| compound | space group | case | theory | computed minimum vertical band gap [eV] | expt. |
|---|---|---|---|---|---|
| CdZnTe$_{2}$ (cadmium zinc telluride) | P3m1 | ε$_{biax}$ = -1% in the (0001) plane | HSE06@PBE | 1.464 | - |
| CsBaClI$_{2}$ | Pmmm | - | HSE06 hybrid DFT | 4.538 | - |
| Ga$_{2}$AlAs$_{2}$Sb | Imm2 | +2.25% strain along the [100] axis, no transverse cell relaxation | r2SCAN meta-GGA | 0.673 | - |
| Sc$_{2}$InGaO$_{6}$ (scandium indium gallium oxide) | P$\bar{3}$m1 | ε$_{biax}$ = -2% in the (0001) plane | r²SCAN0 | 5.239 | - |
| ZnSiN$_{2}$ | R3m | - | HSE06@PBE | 2.057 | - |
| Pb$_{2}$ZrHfO$_{6}$ (lead zirconium hafnium oxide) | P4/mmm | lattice parameters set to Pb$_{2}$ZrTiO$_{6}$ values | DFT (PBEsol) | 2.283 | - |
| Ta$_{2}$O$_{5}$ (tantalum oxide) | C2/m | - | r2SCAN meta-GGA | 3.295 | Ta2O5 (Amm2): band gap = 4.0 eV (powder, diffuse reflectance) |
| Mg$_{2}$CdO$_{3}$ (magnesium cadmium oxide) | P$\bar{3}$m1 | - | DFT (PBEsol) | 2.167 | - |
| γ-CuBr | - | - | HSE06 hybrid DFT | 2.130 | band gap = 3.08 eV |
| CaMgFeH$_{6}$ (calcium magnesium iron hydride) | F$\bar{4}$3m | ε$_{biax}$ = -1.5% in the (110) plane | GW (G0W0@PBE) | 2.649 | - |
| Sn$_{3}$N$_{4}$ (tin nitride) | P31c | - | HSE06 hybrid DFT | 1.589 | Sn3N4 (γ, spinel, Fd-3m): band gap = 1.6 eV (direct, approximate) |
| SnSiO$_{4}$ | Cmmm | ε$_{biax}$ = +0.5% in the (001) plane | PBE0@PBE | 4.672 | - |